{"formula": "cubic perovskite Cl₃CsYb", "xc": "M06-SX", "remark": "4f levels left out", "calculated band gap [eV]": 6.97}
{"formula": "AlNaSSe", "sg": "C2", "xc": "PET-OMat-S (machine-learned potential)", "vt (polycrystal) [km s⁻¹]": 1.888, "Debye temperature (elastic) [K]": 214.1}
{"formula": "BCl₂CsO₃Zn₂", "sg": "R32", "xc": "DFT-PBEsol", "formation energy from the elements [eV atom⁻¹]": -1.89}
{"formula": "CaMgO₈S₂", "sg": "P3̄m1", "xc": "HSE06+BSE", "binding energy Eb of the lowest-energy direct exciton [eV]": 1.181, "EX (lowest bright state) [eV]": 6.797, "n(589 nm) with excitonic effects": 1.662}
{"formula": "Ag₂HgS₃SnTe", "sg": "Cm", "xc": "DFT (LDA)", "remark": "doubtful: it includes the strain energy of another functional's geometry", "formation energy from the elements [eV atom⁻¹]": -0.21}
{"formula": "NaPPtS₄", "sg": "I4/mcm", "case": "pressure: 1 GPa", "xc": "hybrid DFT (HSE06)", "calculated minimum direct band gap [eV]": 2.841}
{"formula": "KHI2", "sg": "P63/mmc", "xc": "r2SCAN+D3(BJ)", "formation energy from the elements [eV atom⁻¹]": -0.99}
{"formula": "InLi₃Mn₄Sn₄", "sg": "I4mm", "xc": "hybrid DFT (HSE06)", "calculated band gap [eV]": 0.00}
{"formula": "AgCa₂Cd", "sg": "Fm3̄m", "xc": "DFT-PBEsol", "softest optical mode frequency at q = 0 (negative if unstable) [cm^-1]": 59.41, "λep": 0.343, "electron mean free path (EMFP) at 300 K [nm]": 8.868}
{"formula": "AuNi₂Pb", "sg": "P4/mmm", "xc": "DFT (r2SCAN)", "density of states within about 0.2 eV of the Fermi energy [states/eV per atom]": 0.493, "⟨vF⟩ [10⁵ m/s]": 4.441}
{"formula": "K2NiF4-type strontium orthotitanate", "case": "[110], [001] shear strain component = +3.6%", "measured": "unstrained Sr2TiO4 (I4/mmm): electronic permittivity = 4.5 (powder, infrared reflectivity fit)", "xc": "DFT (r2SCAN)", "softest optical mode frequency at q = 0 (negative if unstable) [cm^-1]": 117.2, "mean high-frequency relative permittivity": 4.554, "mean long-wavelength refractive index": 2.134}
{"formula": "La2InS4Cl", "sg": "C2/m", "xc": "mBEEF", "remark": "doubtful: it includes the strain energy of another functional's geometry", "formation energy from the elements [eV atom⁻¹]": -1.88}